Calculated properties

At the DFT-PBEsol level, the (10-11) surface of C (space group R-3) (3.9 Å film, hydrogen-capped) shows a calculated Eg of 3.50 eV. Experimentally, bulk C (diamond, Fd-3m) has a band gap of 5.45 eV.
According to DFT-PBEsol, a neutral In vacancy (site 3 of 4) in In4Ga3As7 (space group Cm) (42-atom cell) has an average outward movement of the atoms coordinating the defect site of -0.443 angstrom and a maximum host-atom displacement of 0.451 angstrom.
According to DFT-PBEsol, a two-dimensional crystal of Sn3S4Se2 has a lattice parameter along the a axis of 3.700 angstrom, a lattice parameter b of 19.20 angstrom and a thickness d from the bottommost to the topmost atom of 3.111 angstrom.
According to DFT-PBEsol, the neutral H interstitial in delta′-dititanium nitride (space group I4_1/amd, #141) (30-atom simulation cell) has an electronic density of states near the Fermi level (within about 0.4 eV) of 0.497 states/eV per atom.
According to GW (G0W0 from PBE), GaAl3As2P2 (space group Pm) has a calculated Eg of 2.04 eV.
According to DFT (LDA), ZrTi2SnS8 (space group P2, #3) (remark: doubtful: it includes the strain energy of another functional's geometry) has an E_form of -1.32 eV atom⁻¹.
At the PBE+D3(BJ) level, a two-dimensional crystal of SnGeS4 (space group P2/m, #10) (2L) shows an electron affinity of 5.58 eV.
According to DFT-PBE, a thin film exposing the (0001) face of In (indium metal) (about 14 Å thick, with tin in place of the outermost indium) has an electronic density of states near the Fermi level (within about 0.2 eV) of 0.548 states/eV per atom.
According to r2SCAN+rVV10, GeSi5 (space group P3m1, #156) has a calculated Eg of 0.69 eV.
According to LDA (VWN), CoAgSi2 (space group Pmc2_1, #26) has a calculated Eg of 0.00 eV.
According to DFT-PBEsol, the (11-20) surface of YAlN2 (space group R-3m) (9.6 Å film) has a calculated smallest valence-to-conduction band gap at the same k-point of 1.526 eV.
According to rev-vdW-DF2, PbNiI4 (space group C2/m, #12) (remark: doubtful) has a harmonic average of the effective mass of holes over crystal directions of 0.746 m_0.
According to WC, Cu2InAlO4 (space group C2/m, #12) has a calculated smallest valence-to-conduction band gap at the same k-point of 1.000 eV.
At the revPBE level, InGaNAs (space group P3m1, #156) shows a calculated Eg of 0.00 eV.
At the PET-MAD-S 1.6 (machine-learned potential) level, HfZr2TiN4 (space group Cmmm, #65) shows an E_form of -1.93 eV atom⁻¹.
At the PET-MAD-S 1.6 (machine-learned potential) level, the (10-10) facet of HfMoP (space group P-62m, #189) (film 6.0 angstroms in thickness) shows a γ_surf of 2.37 J/m2.
According to DFT-PBE, AuCuGe2 (space group P-3m1, #164) has a lattice parameter along the a axis of 3.967 angstrom, a c-axis lattice parameter of 5.284 angstrom, a mass density of 9.355 g/cm3, a mean nearest-neighbor separation of 2.581 angstrom and a shortest nearest-neighbor distance of 2.561 angstrom.
According to PBE+D3, Mg5ZnAl4N8 (space group P1, #1) (remark: doubtful: it includes the strain energy of another functional's geometry) has an E_form of -0.96 eV atom⁻¹.
At the GFN1-xTB (tight binding) level, cubic boron monophosphide shows a volume of 12.0 A^3/atom. In the lab, it shows a volume of 11.77 Å³/atom (diffraction).
At the DFT (LDA) level, schafarzikite-type NiSb2O4 (remark: not the ground state) shows a calculated ε(lowest unoccupied) − ε(highest occupied) of 0.048 eV.
At the DFT-r2SCAN level, In substituting for Re in HgReO3 (space group Pm-3m, #221) (sublattice concentration 1/8) shows a lattice parameter along the a axis of 3.942 angstrom, an average bond length at the dopant site (6 nearest neighbors) of 2.093 angstrom and a per-atom volume change ΔV/V0 of 2.193 %.
At the DFT-PBEsol level, Sn substituting for Sb (site 5 of 6) in InAlSb2 (space group P3m1) (1 in 18) shows a lattice parameter along the a axis of 4.489 angstrom, a c-axis lattice parameter of 21.91 angstrom, an average bond length at the dopant site (4 nearest neighbors) of 2.694 angstrom and a per-atom volume change ΔV/V0 of -0.089 %.
According to DFT (LDA), the (100) surface of LaPdGa3 (space group I-4m2) (8.5 Å film) has a work function of 3.93 eV.
According to DFT-r2SCAN, Sn substituting for In (6-fold site) in Ni2In3 (space group P-3m1, #164) (sublattice concentration 1/18) has an electronic density of states near the Fermi level (within about 0.4 eV) of 0.327 states/eV per atom.